First-principles data

| compound | symmetry | case | functional | remark | highest-frequency Γ mode without LO–TO splitting [1/cm] | experiment |
|---|---|---|---|---|---|---|
| orthorhombic W2PtNi | Pmmm | +1.5% biaxial (001) strain at constant perpendicular cell length | EAM (force field) | without LO-TO splitting | 195 | - |
| tetragonal Hg5Se4Te | I-4m2 | - | MACE-MPA-0 (machine-learned potential) | without LO-TO splitting | 153 | - |
| rhombohedral B2NP | R3m | uniaxially strained by +1.6% along [0001] | PET-MAD-S 1.6 (machine-learned potential) | without LO-TO splitting | 979 | - |
| cubic yttrium platinum antimonide | F-43m | -1% equibiaxial strain in (001) | PBE | without LO-TO splitting | 182 | - |
| cubic Nb6GaPb | Pm-3 | - | MACE-MPA-0 (machine-learned potential) | without LO-TO splitting | 133 | - |
| tetragonal Ti2Sn3O10 | P4_2/mnm | - | PBE | without LO-TO splitting | 729 | - |
| trigonal NiAl2 | P-3m1 | under uniaxial strain of -2.4% in the [0001] direction, other dimensions fixed | rev-vdW-DF2 | without LO-TO splitting | 376 | - |
| monoclinic Cd3In2GeO8 | Cm | - | SevenNet-0 (machine-learned potential) | without LO-TO splitting | 685 | - |
| cubic strontium titanium trioxide | Pm-3m | - | r²SCAN+rVV10 | without LO-TO splitting | 554 | highest zone-centre phonon 546 cm⁻¹ (cubic perovskite, earlier experimental reports) |
| trigonal CaMg2Bi2 | P-3m1 | -0.5% equibiaxial strain in (0001) | PBEsol | without LO-TO splitting | 235 | - |
| orthorhombic SbGaB2N4 | Amm2 | - | MACE-MPA-0 (machine-learned potential) | doubtful: it relaxed to a cell whose proportions differ from the given one's by over 8%; without LO-TO splitting | 849 | - |
| Mo2Se3Te | P3m1 | +0.8% biaxial strain in the (0001) plane | PBE+D3(BJ) | without LO-TO splitting | 340 | - |
| monoclinic HfSnS4 | P2_1/m | at the lattice parameters of HfTiS4 | PBEsol | without LO-TO splitting | 381 | - |
| rhombohedral In2Ga2P3F3 | R3 | - | PET-MAD-S 1.6 (machine-learned potential) | without LO-TO splitting | 419 | - |
| rhombohedral tungsten(IV) sulfide | - | external pressure of 3 GPa | PBE+D3(BJ) | without LO-TO splitting | 437 | WS2 (P63/mmc): highest zone-centre phonon 438 cm⁻¹ (at 300 K, by infrared reflectance, on a pressed pellet) |
| orthorhombic BaSrZr2O6 | Amm2 | at the lattice parameters of BaSrTi2O6 | PBEsol | without LO-TO splitting | 905 | - |
| tetragonal tin(IV) oxide | P4_2/nmc | external pressure of 2 GPa | PET-MAD-S 1.6 (machine-learned potential) | without LO-TO splitting | 748 | SnO2 (rutile, P42/mnm) at ambient pressure: highest zone-centre phonon 776 cm⁻¹ (B2g Raman) |
| hexagonal TaNbN2 | P-6m2 | - | r2SCAN | without LO-TO splitting | 668 | - |
| hcp elemental lithium | - | - | PBE | without LO-TO splitting | 300 | - |
| Fe7Ni | Cmmm | - | EAM (force field) | without LO-TO splitting | 313 | - |
| tetragonal Sr2LaNbO6 | P4/mmm | - | SevenNet-l3i5 (machine-learned potential) | without LO-TO splitting | 750 | - |
| trigonal AgLiCu2Te2 | P-3m1 | - | PBE | without LO-TO splitting | 347 | - |
| trigonal Hg4S3Se | P3m1 | - | Stillinger-Weber (force field) | without LO-TO splitting | 346 | - |
| triclinic Si9Ge3N16 | P1 | -1.5% equibiaxial strain in (100) | r2SCAN | without LO-TO splitting | 1060 | - |